Simulation summary

## PdFe (P4/mmm), on the lattice of NiFe
EAM (force field) results
bulk modulus B<sub>0</sub>: 330 GPa

## half-Heusler LuPtBi
GGA-PBEsol results
bulk modulus B<sub>0</sub>: 104 GPa

## wurtzite GaAs
GGA-PBEsol results
bulk modulus B<sub>0</sub>: 70 GPa
experiment: GaAs (F-43m): bulk modulus 76 GPa (polycrystal, 298 K)

## rock-salt TaC (Fm-3m)
r2SCAN+rVV10 results
bulk modulus B<sub>0</sub>: 344 GPa
experiment: bulk modulus 330 GPa (298 K, isothermal)

## Zr<sub>2</sub>TiS<sub>6</sub> (P-3m1)
MACE-MPA-0 (machine-learned potential) results
bulk modulus B<sub>0</sub>: 92 GPa

## ordered HgS<sub>0.5</sub>Te<sub>0.5</sub> (P3m1)
PET-OMat-S+D3(BJ) (machine-learned potential) results
bulk modulus B<sub>0</sub>: 44 GPa

## In<sub>2</sub>Sb<sub>2</sub>S<sub>3</sub>Te<sub>3</sub> (Cm)
PET-OMat-S+D3(BJ) (machine-learned potential) results
bulk modulus B<sub>0</sub>: 36 GPa

## GeSnO<sub>3</sub> (Pm-3m)
SevenNet-l3i5 (machine-learned potential) results
bulk modulus B<sub>0</sub>: 173 GPa

## Hf2ZrSnS8 (P2/m)
MACE-MPA-0+D3(BJ) (machine-learned potential) results
bulk modulus B<sub>0</sub>: 45 GPa

## C15 CaNi<sub>2</sub> (Fd-3m)
r²SCAN results
bulk modulus B<sub>0</sub>: 101 GPa

## BaSiO<sub>3</sub> (Amm2)
GGA-PBEsol results
bulk modulus B<sub>0</sub>: 96 GPa

## Ta<sub>4</sub>VCr<sub>2</sub>N<sub>7</sub> (C2/m)
MACE-MPA-0 (machine-learned potential) results
bulk modulus B<sub>0</sub>: 230 GPa

## MoReC<sub>2</sub>Se<sub>2</sub> (P2/m)
SevenNet-0 (machine-learned potential) results
remark: doubtful: it relaxed to a cell whose proportions differ from the given one's by over 8%
bulk modulus B<sub>0</sub>: 153 GPa

## fcc Ir (Fm-3m)
PET-OMAD-S (machine-learned potential) results
bulk modulus B<sub>0</sub>: 386 GPa
experiment: bulk modulus 370.37 GPa (cubic, 298 K)

## beta-SrBr2 (Fm-3m)
GGA-PBE results
bulk modulus B<sub>0</sub>: 28 GPa

## ordered HgS<sub>0.6</sub>Te<sub>0.4</sub> (I-4m2)
PET-OMat-S (machine-learned potential) results
bulk modulus B<sub>0</sub>: 42 GPa

## Cs<sub>2</sub>SnGeCl<sub>6</sub> (P4/mmm)
PET-MAD-S 1.6 (machine-learned potential) results
bulk modulus B<sub>0</sub>: 26 GPa

## ordered ZnSe<sub>0.75</sub>Te<sub>0.25</sub> (P3m1)
SevenNet-0 (machine-learned potential) results
bulk modulus B<sub>0</sub>: 52 GPa

## ordered Sn<sub>0.25</sub>Si<sub>0.75</sub>C (Amm2)
GFN1-xTB (tight binding) results
bulk modulus B<sub>0</sub>: 194 GPa

## PbGeO3 (R32)
GGA-PBE results
bulk modulus B<sub>0</sub>: 127 GPa
experiment: PbGeO3 (Pm-3m): bulk modulus 196 GPa (powder, Birch-Murnaghan fit to diamond-anvil-cell P-V data)

## rock-salt InSe (Fm-3m)
r2SCAN+D3(BJ)-ATM results
bulk modulus B<sub>0</sub>: 60 GPa
experiment: bulk modulus 51.2 GPa (rock-salt, high-pressure phase, equation of state extrapolated to zero pressure, powder XRD)

## Mn<sub>2</sub>Co<sub>5</sub>Ni (P4/mmm)
PET-OMat-S (machine-learned potential) results
bulk modulus B<sub>0</sub>: 115 GPa

## Sc<sub>2</sub>AlN<sub>3</sub> (P-3m1)
GGA-PBE results
bulk modulus B<sub>0</sub>: 211 GPa

## ordered Mg<sub>0.5</sub>Cd<sub>0.5</sub>Ag (Fm-3m)
r²SCAN results
bulk modulus B<sub>0</sub>: 81 GPa